Ba4WO7 (C2/c), (100) surface | r2SCAN | ionization potential: 3.1 eV
Sr3Sb2O6 (R-3), Ag_Sr | the study of a defect in HSE06 (with r2SCAN's lattice and size correction) | HSE06 donor ionization energy: 2.76 eV | HSE06 acceptor ionisation energy of the defect, measured from the top of the valence band: 1.29 eV | HSE06-calculated depth ΔE of the deepest defect level from the closer of Ec and Ev: 1.29 eV
Sc2OsSi2 (C2/m) | r2SCAN | G-modulus: 80 GPa | tensile modulus: 201 GPa
Sc15Pd4Al5 (R3m) | r2SCAN | average volume per atom: 21 Å³ per atom
ordered Mg0.25Zn0.75O (Pmn2_1) | HSE06 | calculated min. direct gap: 3.21 eV [experiment: Mg0.25Zn0.75O (alloy, wurtzite, P63mc): band gap = 3.8 eV (film, 300 K, optical absorption)]
SbSe2 (Cmc2_1) | r2SCAN+rVV10 | average volume per atom: 28 Å³ per atom
Co3FeNb2O9 (P-3) | r2SCAN+rVV10 | density: 5.84 g/cc | E_hull (compound itself excluded from the hull): 64 meV atom⁻¹ | E_coh: 5.96 eV/atom
CsCu3O2 (P-3m1) | r2SCAN+rVV10 | net spin moment: 0.0 μB/atom
CdPa2O6 (P-31m), nonmagnetic calculation | r2SCAN | average volume per atom: 15 Å³ per atom
RbLa2ThSb2Te2 (R-3m) | r2SCAN+rVV10 | surface energy of the most stable facet and termination: 0.49 J/m²
Y2Hf3 (Pbcm) | r2SCAN (remark: the magnetic order is undecided) | net spin moment: 0.0 μB/atom
MnIrSi (Pnma) | r2SCAN | net spin moment: 0.0 μB/atom
Nb12InSnSi4C6 (P-6), (0001) surface | r2SCAN | surface energy γ: 1.8 J/m²
K2BiCu4O8 (P2/c), (010)-oriented surface, slab: large | RPBE (remark: relaxed again to a b axis 7% longer than its try's) | RPBE adsorption energy of OOH: 4.28 eV
SrMgCdP2 (P2_1/m) | r2SCAN | net spin moment: 0.0 μB/atom
CdHfN2 (R-3m) | HSE06 | calculated bandgap energy: 2.9 eV
Ba3SiTe3Se2 (Pccn) | SCAN | heat of formation: -1.5 eV/atom
LiSr3YMg7N8 (P3m1) | r2SCAN | density: 3.86 g/cc | E_hull (compound itself excluded from the hull): 44 meV atom⁻¹ | E_coh: 3.99 eV/atom
Ni5Pt3O12 (P1) | r2SCAN | heat of formation: -0.9 eV/atom
Zn23PdO24 (C2/m), (010)-oriented surface | r2SCAN | surface energy γ: 0.8 J/m²
Ca2Pd9Hg (P4/mmm), (113)-oriented surface | r2SCAN | E_vac − EF: 4.0 eV
ZnNiF6 (R-3), (01-12)-oriented surface | r2SCAN+rVV10 | ionization potential (semilocal DFT): 10.20 eV | EA (semi-local DFT): 8.30 eV
CaWO4 (Pbcn) | r2SCAN | G-modulus: 37 GPa | tensile modulus: 99 GPa [experiment: CaWO4 (I41/a): Young's modulus = 96 GPa; CaWO4 (tetragonal, I41/a): shear modulus = 37.18 GPa (295 K, Hill average of single-crystal elastic constants)]
Na2MgB4C4 (P2/c) | r2SCAN+rVV10 | net spin moment: 0.0 μB/atom